DFT results

Within r2SCAN meta-GGA, half-Heusler MgCuSb is found to have an average volume per atom of 19.7 Å³ per atom. Experiment gives MgCuSb (F-43m) a volume of 19.55 Å³/atom (diffraction).

BaCu$_3$SbO$_5$ (P$\bar{1}$, No. 2) was studied in the learned potential PET-MAD, at its own relaxed structure and not DFT's, where its V$_0$ (MLIP-relaxed structure) equals 13.84 Å³ per atom, its formation energy from a machine learning potential at its own optimized geometries equals -1.346 eV per atom and its ΔE$_{MLIP}$ vs. competing phases (all phases MLIP-relaxed) equals 120 meV per atom.

Within r2SCAN meta-GGA, Ca$_4$SnBi$_4$ (P3m1, No. 156) is found to have an average volume per atom of 33.8 Å³ per atom.

Within r2SCAN meta-GGA, Ni$_2$Cu$_3$ (R$\bar{3}$m, No. 166) is found to have a formation energy of 0.03 eV per atom.

Fe$_3$SnSi (Pmm2, No. 25) was studied in r2SCAN meta-GGA (remark: the magnetic order is undecided), where its max. atomic moment equals 2.75 μB, its absolute value of the spin polarization at E$_F$ equals 20 % and its min(E$_{non}$-FM) − E$_{FM}$ equals 0.0 meV per magnetic atom.

CsFe3O6Sr (P21, no. 4) was studied in HSE06 hybrid DFT, where its max. atomic moment equals 3.73 μB, its net magnetization equals 0.00 T and its min(E$_{non}$-FM) − E$_{FM}$ equals -264 meV per magnetic atom.

Within r2SCAN meta-GGA, LaMoN3 (C2/c) is found to have an average volume per atom of 16.3 Å³ per atom.

Cr$_2$Mo$_4$O$_9$ (Pbcn, No. 60) was studied in r2SCAN+U, where its formation energy equals -2.01 eV per atom.

Sc2GeS5 (C2/c) was studied in r2SCAN+rVV10, where its calculated direct gap E$_g$^dir equals 2.00 eV.

Sr$_3$CoNbN$_4$ (P2$_1$/c, No. 14) (compare: mixture) was studied in BEEF-vdW against the same mixture relaxed again, where its BEEF-vdW energy relative to the mixture of competing phases equals 45 meV per atom.

Within r2SCAN+rVV10, CaGaAlSe$_4$ (P4/nbm, No. 125) is found to have a mass per unit volume of 4.34 g/cm3, a decomposition energy (negative if stable) of 13 meV per atom and an energy of cohesion of 4.10 eV per atom.

Within r2SCAN+rVV10, YZrAsS$_5$ (P$\bar{1}$, No. 2) is found to have a mass per unit volume of 3.58 g/cm3, a decomposition energy (negative if stable) of 127 meV per atom and an energy of cohesion of 4.98 eV per atom.

AgAuCF6 (P-1) was studied in r2SCAN+rVV10, where its formation energy equals -1.41 eV per atom.

Within r2SCAN meta-GGA, Ca$_2$CrH$_6$ (Fm$\bar{3}$m, No. 225) is found to have a max. atomic moment of 1.40 μB, a net magnetization of 0.25 T, an absolute value of the spin polarization at E$_F$ of 100 % and a min(E$_{non}$-FM) − E$_{FM}$ of 8 meV per magnetic atom.

Within r2SCAN+U+rVV10, the (11-23) surface of Rb4MnCl6 (R-3c) is found to have a surface energy γ of 0.35 J/m^2.

Within r2SCAN+rVV10, TiSeF$_8$ (P$\bar{1}$, No. 2) is found to have a formation energy of -2.74 eV per atom.